Computed values

When Ta3Ti3Ge2 (R-3) (2 + 2 superlattice) is calculated with PET-MAD-S 1.6 (machine-learned potential), the formation enthalpy is -0.33 eV/atom.
When CdI2-type SiS$_2$ is calculated with LDA, the formation enthalpy is -0.74 eV/atom. In experiments on SiS2 (Ibam), the formation enthalpy is -250.6 kJ/mol, or -0.8658 eV/atom (298 K).
We ran RPA@PBEsol on Co2AgAl (P4/mmm) (remark: doubtful: it includes the strain energy of another functional's geometry) and found that its formation enthalpy is 0.07 eV/atom.
We ran PET-OMAD-S (machine-learned potential) on tetragonal MgAgAs (P4/nmm, no. 129) and found that its formation enthalpy is -0.31 eV/atom.
When L10 VPt is calculated with r2SCAN, the formation enthalpy is -0.62 eV/atom.
We ran SevenNet-l3i5 (machine-learned potential) on tetragonal LaYAl$_2$O$_6$ (P4/mmm, no. 123) (2 + 2 superlattice) and found that its formation enthalpy is -3.25 eV/atom.
We ran r2SCAN on orthorhombic Ti$_2$ZnN (Cmcm, no. 63) and found that its formation enthalpy is -1.19 eV/atom.
When orthorhombic W$_2$Co$_5$Ir$_5$ (Pmma, no. 51) (2 + 2 superlattice) is calculated with r2SCAN (remark: doubtful: it includes the strain energy of another functional's geometry), the formation enthalpy is 0.00 eV/atom.
We ran PBEsol on NiPtAl4 (Pmmn) (2 + 2 superlattice) and found that its formation enthalpy is -0.65 eV/atom.
When cubic TaW$_2$ (Fd$\bar{3}$m, no. 227) is calculated with MS2 (remark: doubtful: it includes the strain energy of another functional's geometry), the formation enthalpy is 0.09 eV/atom.
We ran PBEsol on tetragonal LaPtAuZn$_2$ (P4/nmm, no. 129) and found that its formation enthalpy is -0.65 eV/atom.
When CoCuPtAl2 (Pmn21) (2 + 2 superlattice) is calculated with r2SCAN, the formation enthalpy is -0.32 eV/atom.
We ran HSE06 on ZnInAsSe (R3m) and found that its formation enthalpy is -0.58 eV/atom.
When tetragonal SrCuGaN (P4/nmm, no. 129) is calculated with r2SCAN, the formation enthalpy is -0.50 eV/atom.
We ran r2SCAN on MgMnSe2 (P4/nmm) (4 + 4 superlattice) (remark: not the ground state) and found that its formation enthalpy is -1.17 eV/atom.
When Al2SeSBrCl (Pm) (1 + 1 superlattice) is calculated with PBEsol+D3 (remark: doubtful: it includes the strain energy of another functional's geometry), the formation enthalpy is -1.20 eV/atom.
When trigonal AgLaPt$_2$Al$_2$ (P$\bar{3}$m1, no. 164) is calculated with N12, the formation enthalpy is -0.84 eV/atom.
We ran r2SCAN on tetragonal BaLu$_2$O$_2$ (I4/mmm, no. 139) and found that its formation enthalpy is -2.49 eV/atom.
When powellite (CaMoO$_4$) is calculated with SCAN (remark: doubtful: it includes the strain energy of another functional's geometry), the formation enthalpy is -2.82 eV/atom. Experimentally, it has a formation enthalpy of -369.5 kcal/mol (298 K).
We ran SevenNet-l3i5 (machine-learned potential) on tetragonal Zn$_2$VSe$_4$ (I$\bar{4}$, no. 82) and found that its formation enthalpy is -0.58 eV/atom.
When Nb3V3Ru2 (Amm2) (1 + 1 superlattice) is calculated with r2SCAN, the formation enthalpy is -0.22 eV/atom.
We ran PET-OMAD-S (machine-learned potential) on YSiGe (P6/mmm) (4 + 4 superlattice) and found that its formation enthalpy is -0.58 eV/atom.
We ran r2SCAN on rhombohedral In$_2$AlGaSe$_6$ (R3m, no. 160) (2 + 2 superlattice) (remark: doubtful: it includes the strain energy of another functional's geometry) and found that its formation enthalpy is -0.75 eV/atom.
We ran SCAN on tetragonal AgAu$_2$InBi$_2$ (P$\bar{4}$m2, no. 115) (remark: doubtful: it includes the strain energy of another functional's geometry) and found that its formation enthalpy is -0.06 eV/atom.
We ran PBEsol on orthorhombic V$_2$Ni$_3$Pd$_3$ (Pmmn, no. 59) (2 + 2 superlattice) and found that its formation enthalpy is -0.24 eV/atom.
When monoclinic YGa$_2$ (C2/m, no. 12) is calculated with PBEsol, the formation enthalpy is -0.58 eV/atom. Experimentally, YGa2 (P6/mmm) has a formation enthalpy of -204 kJ/mol, or -0.706 eV per atom (give or take 0.024, by direct synthesis calorimetry).
When monoclinic CsRbHfF$_4$Br$_2$ (Cm, no. 8) (1 + 1 superlattice) is calculated with TM (remark: doubtful: it includes the strain energy of another functional's geometry), the formation enthalpy is -2.95 eV/atom.
We ran MS2 on tetragonal ZrTaV$_2$Ge$_2$ (P4mm, no. 99) (remark: doubtful: it includes the strain energy of another functional's geometry) and found that its formation enthalpy is -0.63 eV/atom.
We ran HSE06 on orthorhombic ZrHfCrSe (Amm2, no. 38) (1 + 1 superlattice) (remark: doubtful: a missing or small moment may come from starting with too little spin, or none) and found that its formation enthalpy is -0.15 eV/atom.
We ran PBEsol on tetragonal Ir$_2$Co$_3$ (I4/mmm, no. 139) and found that its formation enthalpy is 0.05 eV/atom.
We ran LAK on TiPtPdAu (I-4m2) (remark: doubtful: it includes the strain energy of another functional's geometry) and found that its formation enthalpy is -0.57 eV/atom.
When monoclinic Al$_2$SeSBr$_2$ (Pm, no. 6) is calculated with PET-OMAD-S+D3(BJ) (machine-learned potential), the formation enthalpy is -1.11 eV/atom.